MEAM (force field) gives B2 PdAl (remark: without LO-TO splitting) a highest phonon wavenumber at q = 0 (without LO–TO splitting) of 258 cm-1. PBE predicts that AuGaTe₂ (#129) (-1.5% biaxial strain in the (001) plane) has a volume of 24.3 Å3/atom. PBE predicts that TiCoNiSi3 (R3m) (+2% biaxial strain in the (0001) plane) has a lattice strain perpendicular to the (0001) planes of -1.649 %. In experiments on BiSbO4 (C2/c), b = 4.878 Å (single crystal, single-crystal XRD, on the paper's own axes). PBEsol predicts that kyawthuite (BiSbO₄) has an a of 11.99 angstrom, a lattice parameter b of 4.948 angstrom, a cell length c of 5.495 angstrom, a calculated density of 8.364 g/cm3, a nearest-neighbor distance averaged over all atoms of 2.022 angstrom and a conventional unit cell angle β of 106.0 degrees. r2SCAN predicts that Cd3MnTe4 (Pmm2) (+1.5% biaxial strain in the (001) plane) has a volume of 34.6 Å3/atom. PBEsol gives RuIrGa2 (P4/mmm) a theoretical energy gap of 0.00 eV. PBEsol gives RuMnO₄ (#47) (-3% biaxial strain in the (001) plane, other dimensions held) a density of states within about 0.4 eV of the Fermi energy of 0.527 states/eV per atom, a spin polarization around the Fermi energy of 0.57 %, a maximum spin magnetic moment on a single atom of 2.343 μ_B, a total energy per atom referenced to zero strain of 41.35 meV/atom and an average in-plane normal stress (+ tensile, − compressive) of -23.38 GPa. Experimentally, MgCrO4 (Cmcm) has a = 5.497, b = 8.368, c = 6.147 Å (diffraction, on the paper's own axes). PBEsol predicts that MgCrO4 (Cmcm) (+1% uniaxial strain along [001]) has an a of 5.462 angstrom, a lattice parameter b of 8.320 angstrom, a cell length c of 6.425 angstrom, a calculated density of 3.192 g/cm3, a nearest-neighbor distance averaged over all atoms of 1.712 angstrom and a minimum first-shell distance around Mg of 2.064 angstrom. PET-MAD-S 1.6 (machine-learned potential) predicts that ZrS2 (Pca21) has a volume of 20.2 Å3/atom. WC gives Na₃InF₆ (#225) a conduction-band effective mass of 0.57 m₀. PBE gives monoclinic HfO₂ (#14) (-1.5% biaxial strain in the (100) plane) a lattice strain perpendicular to the (100) planes of 1.106 %. SevenNet-0 (machine-learned potential) predicts that Sn2Ge3C7 (P3m1) (remark: doubtful: it relaxed to a cell whose proportions differ from the given one's by over 8%) has a bulk modulus B of 80 GPa. GFN1-xTB (tight binding) predicts that TaW₂MoS₈ (#25) (+0.8% uniaxial strain along [100]) has a density of states within about 0.4 eV of the Fermi energy of 0.282 states/eV per atom, a total energy per atom referenced to zero strain of 0.622 meV/atom and an applied uniaxial stress (σ > 0 for tension) of 1.303 GPa. PET-OMat-S (machine-learned potential) predicts that ZrHfGeN (R3m) has a volume of 15.8 Å3/atom. PBE gives Li6In5Al (P3m1) an enthalpy of formation of -0.25 eV atom⁻¹. PBE gives layered LiNiO₂ (#166) (-0.75% biaxial strain in the (0001) plane) a ⟨vF⟩ of 1.585 10⁵ m/s, a spin polarization around the Fermi energy of 99.97 %, a maximum spin magnetic moment on a single atom of 0.766 μ_B, a total energy per atom referenced to zero strain of 1.084 meV/atom and an average in-plane normal stress (+ tensile, − compressive) of -2.342 GPa. PBE predicts that MgZnO₂ (#156) (P3m1 order with 33% unlike pairs) has a volume of 12.3 Å3/atom. PBE gives RuCoNi3Al5 (Amm2) (-1.5% uniaxial strain along [010]) a density of states within about 0.2 eV of the Fermi energy of 0.464 states/eV per atom, a spin polarization around the Fermi energy of -2.23 %, a maximum spin magnetic moment on a single atom of 0.650 μ_B, a total energy per atom referenced to zero strain of 2.176 meV/atom and an applied uniaxial stress (σ > 0 for tension) of -3.601 GPa. GW (G₀W₀@PBE) predicts that GeSi₄C₅ (#156) has a theoretical lowest direct band-gap energy E_dir of 3.785 eV. r2SCAN+rVV10 gives FeCl₂ (#166) a theoretical energy gap of 0.00 eV. PBEsol predicts that NbTa₂C₂Si (#164) has a calculated density of 10.90 g/cm3, a nearest-neighbor distance averaged over all atoms of 2.267 angstrom, an a of 3.099 angstrom, a cell length c of 9.291 angstrom and an avg. NN distance at the Nb site (6 neighbors) of 2.227 angstrom. r2SCAN+rVV10 predicts that InB₆N₇ (#42) has a hole effective mass (harmonic mean over directions) of 1.171 m₀. PET-OMat-S+D3(BJ) (machine-learned potential) predicts that CaH2O2 (P-3m1) (+0.75% biaxial strain in the (0001) plane) has a total energy per atom referenced to zero strain of 0.467 meV/atom and an average in-plane normal stress (+ tensile, − compressive) of 0.951 GPa. PBEsol predicts that perovskite KZnF3 (Pm-3m) (-1.5% uniaxial strain along [001]) has a theoretical energy gap of 3.67 eV.